crystal, symmetry, system, functional, result, observed
BaSnO3 (barium metastannate), "C2/m, #12", on the lattice of PbSnO3, r²SCAN+rVV10, calculated direct band gap 3.125 eV, "unstrained BaSnO3 (cubic perovskite, Pm-3m): smallest direct gap = 3.57 eV (single crystal, 300 K, STEM-EELS)"
Bi2Mg2Sr, "I4/mmm, #139", -2% biaxial strain in the (001) plane, QSGW, calculated Eg 0.54 eV, -